{"formula": "NiCuAl6", "sg": "P-6m2", "xc": "MACE-MPA-0 (machine-learned potential)", "volume per atom [Å³/atom]": 15.1}
{"formula": "ordered In1.5Ga0.5S3", "sg": "R3", "case": "+1.5% biaxial strain in the (0001) plane", "xc": "revTPSS", "volume per atom [Å³/atom]": 21.7}
{"formula": "Ga3O4", "sg": "Fd-3m", "xc": "GGA-PBE", "volume per atom [Å³/atom]": 11.4}
{"formula": "Ta2Nb2WB5", "sg": "R-3m", "xc": "PET-OMat-S (machine-learned potential)", "volume per atom [Å³/atom]": 12.0}
{"formula": "Bi2Ga2Al2S9", "sg": "Pbam", "xc": "GGA-PBEsol", "volume per atom [Å³/atom]": 22.8}
{"formula": "Fe2PtMn9", "sg": "P4/mmm", "xc": "DFT-LDA", "volume per atom [Å³/atom]": 10.4}
{"formula": "ordered PbS0.5Te0.5", "sg": "C2/m", "case": "-3% uniaxial strain along [001]", "xc": "GGA-PBEsol", "volume per atom [Å³/atom]": 29.1}
{"formula": "NbRu", "sg": "P4/mmm", "xc": "r²SCAN", "volume per atom [Å³/atom]": 15.8, "experiment": "volume = 15.21 Å³/atom (diffraction)"}
{"formula": "Pb5SnS4Se2", "sg": "C2/m", "xc": "GGA-PBE", "volume per atom [Å³/atom]": 27.7}
{"formula": "Si6C5Ge", "sg": "Cm", "case": "+0.5% biaxial strain in the (001) plane", "xc": "PET-OMAD-S (machine-learned potential)", "volume per atom [Å³/atom]": 11.8}
{"formula": "In3Ga2AlP6", "sg": "C222", "xc": "GFN1-xTB (tight binding)", "volume per atom [Å³/atom]": 23.9}
{"formula": "CdGeNP", "sg": "P3m1", "xc": "GGA-PBE", "volume per atom [Å³/atom]": 18.8}